Computed values

We ran DFT-HSE06 on BeCd₃Te₄ (I4̄2m) and found that its calculated band gap is 2.00 eV.

When Ba2In2O5 (C2/m) is calculated with DFT-r2SCAN, the calculated band gap is 2.32 eV. Measurements on Ba2In2O5 (Ima2) find an optical gap of 2.94 eV (at an unstated temperature, by diffuse reflectance spectroscopy, on a polycrystal).

We ran HISS on paratellurite (O₂Te) (biaxial ε∥ = -2%, (110) plane) and found that its calculated band gap is 4.66 eV. Measurements on unstrained O2Te (α, P41212) find an optical gap of 3.75 eV.

We ran DFT-PBEsol on Ba₄SeTe₃ (Pmmm) and found that its calculated band gap is 1.48 eV.

When Au₂Sb₂Sn (C2/m) is calculated with DFT-HSE06, the calculated band gap is 0.00 eV.

We ran HISS on Fe2Ni2Al (R-3m) and found that its calculated band gap is 0.00 eV.

We ran HSE03 on B₄Ta₃ (Immm) and found that its calculated band gap is 0.00 eV.

When CsIrO₂ (P3̄m1) is calculated with RS-DDH, the calculated band gap is 2.47 eV.